Simulation summary

Task: estimate the DFT-PBE result for KBePO4 (space group P63).
Answer: cell volume per atom 13 Å³ per atom
As measured, KBePO4 (Pna21) has a volume of 12.51 Å³/atom (diffraction).

Task: estimate the DFT-HSE06 result for rhombohedral SrCaNCl (space group R-3m, #166).
Answer: calculated E<sub>gap</sub> 3.0 eV

Q: What does DFT-r2SCAN give for ZrTiCo2 (space group Fm-3m) (no spin)?
A: The B<sub>0</sub> is 170 GPa.

Task: estimate the r2SCANh result for orthorhombic SrHfO<sub>3</sub> (space group Pnma, #62).
Answer: net spin moment 0.0 μB/atom